Simulation summary

C15 HfNi2; the bands' velocities (r2SCAN, with PBEsol's spin-orbit correction); ω_p (r2SCAN + SOC correction, if any): 2.99 eV
Ta2V3Si(21-30) surface (space group P63/mmc); r²SCAN; work function: 3.94 eV
ZnMnSnO4 (space group P4122); HSE; calculated lowest direct bandgap: 2.59 eV
Ag3AsS4 (space group Pmn21); an optimally tuned hybrid (PBE-based, with a spin-orbit correction); calculated E_g^dir − E_g (optimally tuned hybrid): 0.03 eV
β-lead(IV) oxide (space group P42/mnm); HSE; calculated bandgap energy: 0.00 eV [experimental value: optical gap = 1.7 eV (β)]
YAg4Zn2 (space group I4/mmm); r²SCAN; mean atomic volume: 18.1 Å^3/atom
Na4Sr2TiAs4 (space group Cmc21); MPB, on r2SCAN with the gap of HSE06; shortest wavelength with anomalous dispersion in a waveguide: 1016 nm
ThIr3B2 (space group P6/mmm); r²SCAN; calculated density: 16.49 g/cc; signed distance to the hull of all other phases (positive above): 23 meV atom⁻¹; cohesive energy: 7.36 eV per atom; total DOS at the Fermi energy: 0.31 per eV per atom
silicon(IV) sulfide(311) surface (space group Fd-3m); r²SCAN; E_surf: 0.33 J/m^2
ScNb2O6 (space group P42/mnm); r²SCAN; modulus of elasticity in shear: 91 GPa; modulus of elasticity in tension: 238 GPa
LaAgZnAs2 (space group P3m1); Boltzmann equation in the hybrid HSE06; coherence fraction κ_C/κ_L at 300 K (HSE06, BTE): 4.80 %; anisotropy factor κ_lat(max)/κ_lat(min) at T = 300 K from the BTE with the HSE06 hybrid functional: 1.92; lattice thermal conductivity along the least conductive direction at 300 K (BTE, HSE06): 1.18 W/mK; HSE06-BTE average phonon linewidth normalized by frequency at 300 K: 3.57 %; κ_l,avg (HSE06, T = 300 K): 1.9 W/mK
Li3Sb2(BO3)3 (space group P21/c); r2SCANh; formation energy from the elements: -2.12 eV per atom
Ag2CdSnSeS3 (space group Cm); r2SCAN+rVV10; static k value: 10.4
CuRhSnS4 (space group Imma); HSE; lattice contribution to the a-axis thermal conductivity at 300 K (HSE06 + BTE): 6.92 W/mK; HSE06 phonon thermal conductivity in the b direction at 300 K from Boltzmann transport theory: 6.49 W/mK; κ_L along c at 300 K (HSE06, phonon BTE): 6.23 W/mK; HSE06 BTE mean free path Λ_50 at 50% thermal conductivity accumulation at 300 K: 96.8 nm; average isotopically pure lattice thermal conductivity at 300 K (BTE, HSE06): 6.62 W/mK; four-phonon scattering fraction for heat-carrying phonons at 300 K (BTE, HSE06): 9.8 %
Ta2Ni3Se8 (space group Pbam); r²SCAN; K_0: 32 GPa
ordered Ga0.5Al0.5N (space group Pna21); r²SCAN; electronic dielectric constant: 4.75; minimum optical phonon frequency at q = 0: 164 cm⁻¹; highest zone-centre phonon wavenumber with the longitudinal-optical (LO) correction: 851 cm⁻¹; reciprocal effective permittivity for polarons (1/ε∞ − 1/ε0): 0.0989 [experimental value: Ga0.5Al0.5N (alloy, P63mc): electronic permittivity = 4.4 (film, in the basal plane, infrared ellipsometry)]
AuCu3-type PuPb3; r²SCAN; mean atomic volume: 28.8 Å^3/atom [experimental value: volume = 27.79 Å³/atom (diffraction)]
Pb15TiO17 (space group Pmm2); r2SCAN+rVV10; calculated density: 9.25 g/cc; signed distance to the hull of all other phases (positive above): 5 meV atom⁻¹; cohesive energy: 4.49 eV per atom
HfS2Cl2 (space group C2/m); r2SCAN+D4; formation energy from the elements: -1.62 eV per atom
Li2Ni2Si (space group R-3m); GGA-PBEsol; magnetization M: 0.00 μB per atom
Zn3TeSe2 (space group Cc); r2SCANh; calculated bandgap energy: 2.29 eV
Zr3Mn4Ge4 (space group Immm); r²SCAN; formation energy from the elements: -0.57 eV per atom
GdNiO2 (space group C2/m), (100) surface; r2SCAN+U; E_surf: 0.71 J/m^2
La2B4O9 (space group P-1); r2SCAN+rVV10; magnetization M: 0.00 μB per atom